Nb₃CoMo₄ (P4/mmm, no. 123) by r2SCAN → density 9.388 g/cm3, mean nearest-neighbor separation 2.725 angstrom, lattice parameter a 3.204 angstrom, unit-cell parameter c 12.43 angstrom, average distance from the Co site to its 8 nearest neighbors 2.653 angstrom
Cs3AgO2 (Ibam) by r2SCAN → density 5.087 g/cm3, mean nearest-neighbor separation 2.488 angstrom, lattice parameter a 6.803 angstrom, cell length b 13.33 angstrom, unit-cell parameter c 7.754 angstrom, average distance from the Cs site to its 4 nearest neighbors 3.131 angstrom
SnGe₂Pb₅ (R3m, no. 160) by r2SCAN → density 7.483 g/cm3, mean nearest-neighbor separation 2.775 angstrom, lattice parameter a 4.650 angstrom, unit-cell parameter c 46.21 angstrom, average distance from the Pb site to its 4 nearest neighbors 2.913 angstrom
NaBaScWO6 (F-43m) by r2SCAN → density 6.133 g/cm3, mean nearest-neighbor separation 2.131 angstrom, lattice parameter a 8.069 angstrom, average distance from the Sc site to its 6 nearest neighbors 2.106 angstrom
AgHg2GaS4 (I-42m) by r2SCAN → density 6.186 g/cm3, mean nearest-neighbor separation 2.392 angstrom, lattice parameter a 5.841 angstrom, unit-cell parameter c 11.13 angstrom, mean S–neighbor distance (4 nearest neighbors) 2.495 angstrom
CuGaSeTe (I2₁2₁2₁, no. 24) by HSE06 → density 5.672 g/cm3, mean nearest-neighbor separation 2.494 angstrom, lattice parameter a 5.846 angstrom, cell length b 5.893 angstrom, unit-cell parameter c 11.55 angstrom, mean Se–neighbor distance (4 nearest neighbors) 2.468 angstrom
Mg₂Hg₂Se₃Te (P3m1, no. 156) by r2SCAN → density 5.707 g/cm3, mean nearest-neighbor separation 2.636 angstrom, lattice parameter a 4.383 angstrom, unit-cell parameter c 14.24 angstrom, average distance from the Mg site to its 4 nearest neighbors 2.660 angstrom
Hf3Ru2Co (P4/mmm) by r2SCAN → density 13.48 g/cm3, mean nearest-neighbor separation 2.761 angstrom, lattice parameter a 3.213 angstrom, unit-cell parameter c 9.505 angstrom, average distance from the Co site to its 8 nearest neighbors 2.737 angstrom
KAuC₂ (P4/mmm, no. 123) by r2SCAN → density 4.600 g/cm3, mean nearest-neighbor separation 1.881 angstrom, mean K–neighbor distance (8 nearest neighbors) 3.070 angstrom
Ni₅Ag₃ (Cmmm, no. 65) by r2SCAN → density 9.851 g/cm3, mean nearest-neighbor separation 2.589 angstrom, lattice parameter a 7.445 angstrom, cell length b 7.579 angstrom, unit-cell parameter c 3.687 angstrom, average distance from the Ni site to its 12 nearest neighbors 2.634 angstrom
Be₂Zn₃S₄Se (I4̄m2, no. 119) by r2SCAN → density 3.885 g/cm3, mean nearest-neighbor separation 2.247 angstrom, lattice parameter a 3.691 angstrom, unit-cell parameter c 26.44 angstrom, average distance from the Be site to its 4 nearest neighbors 2.205 angstrom
BaLaCl₅ (C2/c, no. 15) by HSE06 → density 3.850 g/cm3, mean nearest-neighbor separation 2.936 angstrom, lattice parameter a 5.578 angstrom, cell length b 19.86 angstrom, unit-cell parameter c 7.075 angstrom, lattice angle β of the conventional cell 93.67 deg
WRuPtNi (I-4m2) by r2SCAN → density 16.27 g/cm3, mean nearest-neighbor separation 2.672 angstrom, lattice parameter a 3.853 angstrom, unit-cell parameter c 7.404 angstrom, average distance from the Ru site to its 12 nearest neighbors 2.689 angstrom
Ti4TaWAl6 (C2/m) by r2SCAN → density 6.257 g/cm3, mean nearest-neighbor separation 2.771 angstrom, lattice parameter a 7.943 angstrom, cell length b 8.164 angstrom, unit-cell parameter c 6.204 angstrom, lattice angle β of the conventional cell 108.7 deg
Sc₃ZrO (Pm3̄m, no. 221) by r2SCAN → density 4.327 g/cm3, mean nearest-neighbor separation 2.452 angstrom, lattice parameter a 4.529 angstrom, average distance from the Sc site to its 2 nearest neighbors 2.265 angstrom
CaF2 (Fm-3m), +0.75% uniaxial strain along [110] by r2SCAN → density 3.213 g/cm3, mean nearest-neighbor separation 2.351 angstrom, min. Ca–1NN distance 2.351 angstrom, d_max from Ca to its first coordination shell 2.364 angstrom, average Poisson strain -0.228 %; vs measured: unstrained CaF2 (Fm-3m): density = 3.179 g/cm³ (298 K, given as specific gravity)
IrRu₃ (Imm2, no. 44) by r2SCAN → density 15.06 g/cm3, mean nearest-neighbor separation 2.652 angstrom, lattice parameter a 2.710 angstrom, cell length b 8.578 angstrom, unit-cell parameter c 4.700 angstrom, mean Ru–neighbor distance (12 nearest neighbors) 2.683 angstrom
Rb₃CuI₂ (Immm, no. 71) by HSE06 → density 3.137 g/cm3, mean nearest-neighbor separation 3.686 angstrom, lattice parameter a 5.218 angstrom, cell length b 7.406 angstrom, unit-cell parameter c 15.72 angstrom, average distance from the Cu site to its 6 nearest neighbors 3.680 angstrom
PdCaF₆ (R3̄, no. 148) by r2SCAN → density 3.804 g/cm3, mean nearest-neighbor separation 1.957 angstrom, lattice parameter a 5.183 angstrom, unit-cell parameter c 14.66 angstrom, average distance from the Ca site to its 6 nearest neighbors 2.269 angstrom; vs measured: density = 3.81 g/cm³ (LiSbF6 type, X-ray), a = 5.19 Å (powder)
Ga₃NP₂ (C222, no. 21) by r2SCAN → density 4.668 g/cm3, mean nearest-neighbor separation 2.134 angstrom, lattice parameter a 5.148 angstrom, cell length b 15.34 angstrom, unit-cell parameter c 5.136 angstrom, average distance from the Ga site to its first coordination shell 2.041 angstrom
GaAl4N2As3 (R3m) by r2SCAN → density 4.090 g/cm3, mean nearest-neighbor separation 2.152 angstrom, lattice parameter a 3.648 angstrom, unit-cell parameter c 45.49 angstrom, average distance from the N site to its 4 nearest neighbors 2.102 angstrom
V₆PtMg (Pm3̄, no. 200) by r2SCAN → density 7.791 g/cm3, mean nearest-neighbor separation 2.445 angstrom, lattice parameter a 4.819 angstrom, average distance from the Mg site to its 12 nearest neighbors 2.705 angstrom
Zn₂HfSnO₆ (P2₁/c, no. 14) by r2SCAN → density 7.810 g/cm3, mean nearest-neighbor separation 2.018 angstrom, lattice parameter a 5.306 angstrom, cell length b 5.364 angstrom, unit-cell parameter c 9.442 angstrom, lattice angle β of the conventional cell 124.0 deg
CaAl₂Si₂O₈ (P3̄, no. 147) by r2SCAN → density 2.767 g/cm3, mean nearest-neighbor separation 1.694 angstrom, lattice parameter a 5.115 angstrom, unit-cell parameter c 7.368 angstrom, average distance from the Ca site to its 6 nearest neighbors 2.431 angstrom; vs measured: CaAl2Si2O8 (anorthite, triclinic, P-1): density = 2.76 g/cm³
Ga₃Al₃P₄Bi₂ (Pmm2, no. 25) by r2SCAN → density 4.867 g/cm3, mean nearest-neighbor separation 2.425 angstrom, lattice parameter a 4.054 angstrom, cell length b 12.18 angstrom, unit-cell parameter c 5.747 angstrom, average distance from the Bi site to its 4 nearest neighbors 2.687 angstrom
ZnGa2Se2S2 (C2) by HSE06 → density 4.462 g/cm3, mean nearest-neighbor separation 2.343 angstrom, lattice parameter a 12.28 angstrom, cell length b 5.317 angstrom, unit-cell parameter c 5.358 angstrom, lattice angle β of the conventional cell 114.7 deg
trigonal BaSi2 (P-3m1) by PBEsol → density 4.383 g/cm3, mean nearest-neighbor separation 2.696 angstrom, lattice parameter a 4.036 angstrom, unit-cell parameter c 5.196 angstrom, average distance from the Ba site to its 6 nearest neighbors 3.269 angstrom; vs measured: density = 4.26 g/cm³ (high-pressure form, EuGe2 type), a = 4.065, c = 5.347 Å (polycrystal, powder XRD)
Rb₃SeO₄H (P4̄3m, no. 215) by r2SCAN → density 3.364 g/cm3, mean nearest-neighbor separation 2.212 angstrom, lattice parameter a 5.825 angstrom, average distance from the Rb site to its 6 nearest neighbors 2.924 angstrom
Na2HgBr3Cl (Amm2) by r2SCAN → density 4.304 g/cm3, mean nearest-neighbor separation 2.761 angstrom, lattice parameter a 4.161 angstrom, cell length b 11.37 angstrom, unit-cell parameter c 8.514 angstrom, mean Br–neighbor distance (4 nearest neighbors) 2.920 angstrom
BaSrZnSb2 (Cmc21) by r2SCAN → density 5.199 g/cm3, mean nearest-neighbor separation 3.038 angstrom, lattice parameter a 4.736 angstrom, cell length b 18.23 angstrom, unit-cell parameter c 7.900 angstrom, average distance from the Sb site to its first coordination shell 3.175 angstrom
In₂B₃P₅ (Imm2, no. 44) by r2SCAN → density 4.291 g/cm3, mean nearest-neighbor separation 2.084 angstrom, lattice parameter a 3.480 angstrom, cell length b 18.64 angstrom, unit-cell parameter c 4.974 angstrom, average distance from the In site to its 4 nearest neighbors 2.492 angstrom
alpha-Li₂O, +0.5% uniaxial strain along [001] by PBEsol → density 2.050 g/cm3, mean nearest-neighbor separation 1.988 angstrom, min. Li–1NN distance 1.988 angstrom, d_max from Li to its first coordination shell 1.988 angstrom, average Poisson strain -0.045 %; vs measured: unstrained Li2O (CaF2 type, Fm-3m): density = 2.013 g/cm³